{"compound": "Ca3F2Nb4O12", "space_group": "#166", "experiment": "Ca3F2Nb4O12 (P4332): volume = 13.59 Å³/atom (diffraction)", "method": "DFT-r2SCAN", "volume [Å³/atom]": 13.5}
{"compound": "MgS3Sc2", "space_group": "#139", "method": "DFT-r2SCAN", "calculated band gap [eV]": 0.00}